Cs5AsS4Cl2 in Amm2 by r²SCAN+rVV10 => mean atomic volume 38.6 Å³/atom
NaAlSe2 in I4/mcm by r2SCAN => mean atomic volume 23.1 Å³/atom; vs expt.: NaAlSe2 (C2/c): volume 24.88 Å³/atom (diffraction)
CsCoNpSe3 in Cmcm by r²SCAN+rVV10 => mean atomic volume 29.1 Å³/atom
Zr3PdSb7 in Pnma by r2SCAN => mean atomic volume 23.5 Å³/atom